| formula | symmetry | system | theory | remark | E_vac − E_CBM [eV] | experiment |
|---|---|---|---|---|---|---|
| Ga2InP2As (010) | Imm2 | 6.0 Å thick film | DFT (r2SCAN) | - | 5.04 | - |
| tetragonal SrTiO3 (100) | I4/mcm | 5.6 Å thick film | DFT (r2SCAN) | - | 2.13 | SrTiO3 (perovskite, Pm-3m): electron affinity = 4.1 eV (single crystal) |
| InGaAlAs3 | - | (10-10) surface slab, ca. 7 Å thick, in the ordered crystal's own setting, outermost As sites occupied by Sb | HSE03 | - | 3.66 | - |
| BaSrNF | R3m | (11-20) surface, 7.7 Å film | PBE+D4 | - | 1.48 | - |
| GeS | - | two-dimensional structure | DFT (PBE) | - | 3.34 | - |
| InGaS2 | P-3m1 | sheet, 3 layers | PBE+D3(BJ) | doubtful | 4.77 | - |
| ordered Si0.5Ge0.5 (010) | Imm2 | 19.4 Å film with H-terminated surfaces | SCAN | - | 3.95 | - |
| ordered PbTe0.5S0.5 (11-20) | R-3m | 8.7 Å thick film | optB88-vdW | - | 3.57 | - |
| ferroelectric orthorhombic ZrO2 (100) | - | 5.3 Å thick film | DFT (LDA) | - | 3.88 | ZrO2 (phase not stated): electron affinity = 2.4 eV |
| orthorhombic-I HfO2 (001) | Pbca | 15.1 Å thick film | DFT (PBE) | - | 3.81 | HfO2 (phase not stated): electron affinity = 2.5 eV |
| GeSi2 (100) | C2/m | 17.7 Å film with H-terminated surfaces | HSE06@PBE | - | 3.48 | - |
| layered hexagonal AlN (11-20) | - | 9.9 Å thick film | r2SCAN+D3(BJ) | - | 2.21 | AlN (wurtzite, P63mc): electron affinity = 1.9 eV (298 K) |
| tetragonal scheelite BiVO4 (001) | - | 11.6 Å thick film | DFT (PBE) | - | 4.84 | - |
| rh-In2O3 (10-11) | - | 6.9 Å thick film | DFT (PBE) | - | 6.21 | In2O3 (Ia-3): electron affinity = 4.5 eV |
| CaZnF4 (001) | I41/a | 5.6 Å thick film | DFT (PBE) | - | 3.17 | - |
| CaMg2Sb2 (10-11) | P-3m1 | 10.6 Å thick film | rSCAN | - | 3.94 | - |
| Sn2PtS4Se2 | - | two-dimensional structure | DFT (PBEsol) | - | 4.86 | - |
| M'-YTaO4 (010) | - | 16.3 Å thick film | HSE06@PBE | - | 2.80 | - |
| Ga3Al3As2PSb3 (10-10) | P31m | 12.5 Å thick film | HSE06@PBE | - | 3.85 | - |
| YCN | C2/m | (010) surface, 7.4 Å film | hybrid DFT (HSE06) | - | 2.24 | - |
| BeGePAs | R3m | (11-20) surface, 3.8 Å film | DFT (PBEsol) | - | 4.45 | - |
| Si5C | P3m1 | (11-20) surface, 3.6 Å film | DFT (PBE) | - | 4.41 | - |
| CuPt-ordered In0.5Ga0.5P (11-20) | R3m | 6.1 Å thick film | DFT (PBEsol) | - | 4.71 | - |
| ordered AlP0.6As0.4 (11-20) | R3m | 5.9 Å thick film | DFT (PBEsol) | - | 5.21 | - |